Computed values

Se4TeZn5 (No. 119) by HSE06 → calculated direct band gap 2.11 eV, calculated band gap with SOC 1.88 eV
As3Cd2PSn2 (No. 5) by HSE06 → calculated direct band gap 0.50 eV, calculated band gap with SOC 0.44 eV
BaMg2O3 (No. 12) by HSE06 → calculated direct band gap 4.41 eV, calculated band gap with SOC 4.25 eV
NbO20Ta3V4 (No. 6) by HSE06 → calculated direct band gap 3.50 eV, calculated band gap with SOC 3.46 eV
SrCa4O5 (R-3m) by HSE06 → calculated direct band gap 5.41 eV
NaAl(PO4)F (C2/c) by HSE06 → calculated direct band gap 7.84 eV
beta-CCuNS (No. 186) by HSE06 → calculated direct band gap 3.64 eV [expt.: CCuNS (rhombohedral beta-CCuNS, R3m): smallest direct gap 3.84 eV (film, UV-vis absorption)]
AsI3Pb3 (No. 11) by HSE06 → calculated direct band gap 1.00 eV
BrSbSe (No. 62) by HSE06 → calculated direct band gap 2.15 eV
LiNaS2Zn (No. 156) by HSE06 → calculated direct band gap 3.07 eV [expt.: LiNaS2Zn (alloy, P-3m1): band gap 3.41 eV (UV-Vis transmission)]
Ca3MgTe4 (No. 65) by HSE06 → calculated direct band gap 2.45 eV, calculated band gap with SOC 1.92 eV
NiCrTiS4 (Cm) by r2SCANh → calculated direct band gap 1.01 eV, calculated density 4.07 g/cm3, energy relative to the most stable decomposition products 7 meV/atom